Simulation summary

When AgTi2Zn (P4/mmm) is calculated with r²SCAN, the unscreened Drude plasma energy is 4.51 eV, the minimum unscreened plasma energy over polarizations is 3.34 eV, the energy of the lowest plasmon mode is 13.14 eV, the total solar absorptance of an opaque surface is 42 %, the T_vis of a 10 nm film is 25 % and the width of the hyperbolic frequency range is 0.00 eV.
When SrCaZnSbAs (Cmc21) is calculated with r2SCAN+rVV10, the 44 component of the elastic stiffness tensor in Voigt notation is 18.7 GPa, the 55 component of the elastic stiffness tensor in Voigt notation is 35.6 GPa and the 66 component of the elastic stiffness tensor in Voigt notation is 41.9 GPa.
We ran r²SCAN on Hf3Rh4Zn (R-3m) and found that its V/N is 16 Å³ per atom.
When RbNa5Be8O11 (P-1) is calculated with r²SCAN, the V/N is 11 Å³ per atom. Experimentally, RbNa5Be8O11 (P-1) has a volume of 10.89 Å³/atom (diffraction).
We ran r²SCAN on GeO5Sr3 (P-43m) and found that its V/N is 17 Å³ per atom.
When Ba2P2S6 (P21/c) is calculated with r2SCAN+rVV10 shifted to the HSE06 gap, the refractive index along the b axis at 589 nm is 2.24, the n(589 nm) at 49° from the a axis is 2.30 and the refractive index at 589 nm at 16° to the c axis is 2.36.
We ran r²SCAN on MgF2 (Imma) and found that its avg. Bader vol. (Mg) is 4.9 Å3 and its avg. Bader vol. (F) is 18.4 Å3.
When NiRhSn2 (Pmc21) is calculated with r²SCAN, the plasma frequency is 3.93 eV, the square root of the mean-square Fermi velocity is 5.33 ×10⁵ m/s, the ρλ is 18.7 ×10⁻¹⁶ Ω m², the minimum plasma frequency is 3.08 eV, the largest intraband plasma frequency is 4.83 eV and the ρ × λ (best axis) is 13.4 ×10⁻¹⁶ Ω m².